crystal	symmetry	system	experiment	method	remark	E_form [eV atom⁻¹]
Y2TaNbO8	C222	-	-	GGA-PBE	-	-3.17
LaCu2Pt3	Cmmm	-	-	PET-OMat-S (machine-learned potential)	-	-0.66
tetragonal germania	-	-	formation enthalpy -580.1 kJ/mol (298.15 K)	DFT-LDA	-	-1.99
LiAg	P63/mmc	-	-	GGA-PBEsol	doubtful: it includes the strain energy of another functional's geometry	-0.13
WSSe	R3m	two-dimensional structure, 1 monolayer	-	PBE+D3(BJ)	-	-0.65
CdAuP3	C2/m	-	-	GGA-PBEsol	-	-0.04
ThPd	Pnma	-	-	PET-OMat-S (machine-learned potential)	-	-0.76
ScGaAlN3	P3m1	-	-	PET-OMat-S (machine-learned potential)	-	-1.03
Bi2ScSbSe2Te4	Pm	-	-	MS2	doubtful: it includes the strain energy of another functional's geometry	-0.49
CaH4CdO4	P2/m	-	-	DFT-LDA	doubtful: it includes the strain energy of another functional's geometry	-1.70
Pb4SSe2Te	Cm	two-dimensional structure, 1 monolayer	-	rev-vdW-DF2	-	-0.36
Ba2SnGe5	Amm2	-	-	PET-OMAD-S (machine-learned potential)	-	-0.41
Si5C3Ge2	Cm	-	-	SCAN	doubtful: it includes the strain energy of another functional's geometry	0.17
Bi3SbAs2Se3Te6	-	two-dimensional structure	-	rVV10	doubtful: it includes the strain energy of another functional's geometry	-0.05
RbNaO2	Pmmn	-	-	r²SCAN	-	-1.13
B2 MgLa	Pm-3m	-	formation enthalpy -17.991 kJ/mol (298 K)	MACE-MPA-0 (machine-learned potential)	-	-0.12
Pd3PtHg2Te6	C2/m	-	-	PET-OMat-S (machine-learned potential)	-	-0.35
Ta3Nb4W	Pmmm	-	-	DFT-LDA	-	-0.01
In3GaAlP5	Imm2	-	-	GGA-PBEsol	-	-0.30
Ga3AlPSb3	Cm	-	-	PBE+D3	doubtful: it includes the strain energy of another functional's geometry	-0.21
HfPdSi	Pnma	-	-	GGA-PBEsol	-	-1.03
BaPbTiSnO6	Imm2	-	-	MACE-MPA-0 (machine-learned potential)	-	-2.37
Y2PCl3	P4/mmm	-	-	GGA-PBE	doubtful: it includes the strain energy of another functional's geometry	-1.78
GST124	R3m	-	GeSb2Te4 (phase not stated): formation enthalpy -92 kJ/mol	GGA-PBE	doubtful: it includes the strain energy of another functional's geometry	-0.11
In4AlGaSe6	-	two-dimensional structure	-	PBE+D3	doubtful: it includes the strain energy of another functional's geometry	-0.52
pyrite iron(II) disulfide	-	-	formation enthalpy -178.2 kJ/mol (pyrite, 298.15 K)	r²SCAN	doubtful: it includes the strain energy of another functional's geometry	-0.53
H2Zn4AsPO10	P1	-	-	r²SCAN	doubtful: it includes the strain energy of another functional's geometry	-1.70
AlVSe4	P2/m	two-dimensional structure, 1 monolayer	-	optB86b-vdW	doubtful: it includes the strain energy of another functional's geometry	-0.54
Ag5Hg	P3m1	-	-	GGA-PBEsol	doubtful: it includes the strain energy of another functional's geometry	0.05
Sr2AgO4	I4/mmm	-	-	GGA-PBE	-	-1.61
niobium monoxide	Pm-3m	-	formation enthalpy -2.1046 eV/atom (298 K)	DFT-LDA	-	-2.45
NiAl2	Immm	-	-	GGA-PBE	-	-0.38